Crystal  Space group  Case  experiment  Theory  Remark  Result
HfSn3Se8  P-3m1  -  -  r²SCAN  doubtful: it includes the strain energy of another functional's geometry  formation enthalpy -0.66 eV/atom
monoclinic C<sub>8</sub>H<sub>18</sub>N<sub>2</sub>Se<sub>4</sub>  No. 12  -  -  rVV10  -  volume per atom 11.7 Å³/atom
HCoOCl  P63mc  spins parallel  -  B3LYP  doubtful  calculated electronic band gap 2.46 eV
orthorhombic CuTa<sub>2</sub>O<sub>6</sub>  No. 65  -  -  HSE  doubtful: it includes the strain energy of another functional's geometry  formation enthalpy -2.41 eV/atom
orthorhombic WMoIrCu  No. 25  at 20 GPa  -  PET-OMat-S (machine-learned potential)  -  volume per atom 13.6 Å³/atom
orthorhombic BaScCuSe<sub>3</sub>  No. 63  -  -  GGA-PBEsol  -  volume per atom 23.3 Å³/atom
Ag2B2S3Se  P1  P1 order with 42% unlike pairs  -  SCAN  doubtful: it includes the strain energy of another functional's geometry  E<sub>rel</sub> (reference: C2 ordering, 46% unlike pairs) 2.572 meV per atom
cubic GaS  No. 225  -  GaS (P63/mmc): volume 21.57 Å³/atom (diffraction)  MS-B86bl  -  volume per atom 18.1 Å³/atom
Fe5Al3  Cmmm  +0.75% uniaxial strain along [001]  -  LDA  -  mean density of states in a window of roughly ±0.2 eV centred on E<sub>F</sub> 0.923 states/eV per atom; degree of spin polarisation around E<sub>F</sub> -31.32 %; largest on-site spin moment 1.946 μ_B; E<sub>strain</sub> 0.677 meV per atom; longitudinal stress in uniaxial tension (+) or compression (−) 2.559 GPa
orthorhombic Cs<sub>2</sub>GeClBr<sub>3</sub>  No. 71  -  -  PET-OMAD-S (machine-learned potential)  -  G<sub>VRH</sub> 8.20 GPa; Young's modulus E in the Hill approximation 21.38 GPa; Poisson's ratio ν<sub>H</sub> in the Hill approximation 0.303; polycrystalline longitudinal sound velocity 2.682 km/s; transverse elastic wave velocity in the polycrystal 1.425 km/s; elastic Debye temperature θ<sub>D</sub> 143.5 K
rhombohedral Sc<sub>8</sub>Ge<sub>4</sub>TeSe<sub>3</sub>  No. 166  on the lattice of Sc8Si4TeSe3  -  r²SCAN  doubtful: differences from other cells or methods may come from unequal k-meshes, smearings or other settings  C<sub>44</sub> 62.57 GPa
hexagonal CuCN<sub>2</sub>  No. 194  -  -  LDA  doubtful: it includes the strain energy of another functional's geometry  formation enthalpy 0.13 eV/atom
rock-salt CdSe  -  +1.5% uniaxial strain along [001]  unstrained CdSe (hexagonal, P63mc): band gap 1.75 eV  HSE  doubtful  calculated electronic band gap 0.31 eV
orthorhombic Hf<sub>3</sub>AlC  No. 63  -  -  r²SCAN  -  a 3.347 Å; b lattice parameter 11.47 Å; lattice constant c 9.003 Å; volumetric mass density 11.04 g/cm³; average nearest-neighbor distance 2.395 Å
Ti4FeRh  P4/mmm  -  -  SevenNet-0 (machine-learned potential)  -  volume per atom 15.0 Å³/atom
chalcopyrite-type ZnSnSb<sub>2</sub>  -  +0.8% uniaxial strain along [110]  -  HSE  -  volume per atom 31.8 Å³/atom
trigonal NbMoSe<sub>4</sub>  No. 164  -  -  r2SCAN+D3(BJ)  -  a 3.379 Å; lattice constant c 25.80 Å; volumetric mass density 6.568 g/cm³; average nearest-neighbor distance 2.561 Å; shortest Mo–X distance (X in the first shell) 2.542 Å; longest Mo–neighbour distance in the first coordination sphere 2.543 Å
Pb2TeSe  P4mm  -  -  vdW-DF-cx  doubtful: it includes the strain energy of another functional's geometry  formation enthalpy -0.35 eV/atom
orthorhombic HfZrMoTiO<sub>8</sub>  No. 16  +1.6% uniaxial strain along [010]  -  r2SCAN+D3(BJ)  -  largest on-site spin moment 1.189 μ_B; E<sub>strain</sub> 2.453 meV per atom; longitudinal stress in uniaxial tension (+) or compression (−) 4.510 GPa
cubic Ag  No. 225  -  -  SCC-DFTB (tight binding)  -  mean density of states in a window of roughly ±0.2 eV centred on E<sub>F</sub> 0.338 states/eV per atom; average Fermi velocity 11.67 10⁵ m/s
Ga2TiO5  Cmcm  -  -  r²SCAN  -  volume per atom 11.2 Å³/atom
monoclinic SnGe<sub>12</sub>Si<sub>3</sub>  No. 6  -  -  GGA-PBEsol  -  formation enthalpy 0.03 eV/atom
Cr4AgZnO8  F-43m  -  -  HSE  -  calculated electronic band gap 0.00 eV
K2ZrTiO6  Cm  -  -  HSE  -  calculated minimum direct band gap 4.078 eV